{"formula": "LaGdCuTiO6", "sg": "Pc, no. 7", "xc": "r2SCAN+U", "bulk modulus [GPa]": 153}
{"formula": "Li14Mg4Cd2ZnSi7Te28", "sg": "I-4", "xc": "DFT-r2SCAN", "energy of formation [eV/atom]": -0.7}
{"formula": "Al3AsSe3", "sg": "R3m, no. 160", "xc": "DFT-r2SCAN", "electronic permittivity by r2SCAN": 6.54}
{"formula": "La2Zn17", "sg": "R-3m, no. 166", "xc": "DFT-r2SCAN", "energy of formation [eV/atom]": -0.3, "experiment": "formation enthalpy = -473 kJ/mol (give or take 0.036, at 298 K, by solution calorimetry in tin)"}
{"formula": "Cs2I4O11", "sg": "P21, no. 4", "xc": "DFT-HSE06", "volume [Å³/atom]": 20, "experiment": "Cs2I4O11 (P21/c): volume = 19.29 Å³/atom (293 K, diffraction)"}
{"formula": "orthorhombic ZnSiN2", "sg": "Pna21", "case": "temperature: 300, grain: 20", "xc": "DFT-r2SCAN", "lattice thermal conductivity in its best direction at 300 K by the Boltzmann equation in r2SCAN [W/(m K)]": 59.89, "mean lattice thermal conductivity with one isotope of each element at 300 K by the Boltzmann equation in r2SCAN [W/(m K)]": 57.35, "share of the heat-carrying phonons' scattering that is by four-phonon collisions at 300 K by the Boltzmann equation in r2SCAN [%]": 4.0, "free path beyond which half of the heat is carried at 300 K by the Boltzmann equation in r2SCAN [nm]": 744.4, "lattice thermal conductivity along a at 300 K by the Boltzmann equation in r2SCAN [W/(m K)]": 51.22, "lattice thermal conductivity along b at 300 K by the Boltzmann equation in r2SCAN [W/(m K)]": 55.26}
{"formula": "cotunnite-type PbF2(210) surface", "xc": "r2SCAN+rVV10", "surface energy [J/m2]": 0.4}
{"formula": "HgGaAlSiAs4", "sg": "I-4", "xc": "DFT-HSE06", "calculated band gap [eV]": 1.1}
{"formula": "FeTi2NbO8", "sg": "C2/m", "xc": "r2SCAN+U", "density [g/cm³]": 4.76, "energy above competing phases [meV/atom]": 30}
{"formula": "Nb2WO6", "sg": "P42/mnm, no. 136", "xc": "optB86b-vdW", "volume [Å³/atom]": 12}
{"formula": "MgCoCrS4(110) surface", "sg": "Imma, no. 74", "xc": "DFT-r2SCAN", "ionization energy [eV]": 5.5}
{"formula": "KSnSb", "sg": "P63mc, no. 186", "xc": "a fit to the RPA's screening (on r2SCAN's bands)", "inverse range of the screening [Å⁻¹]": 1.08}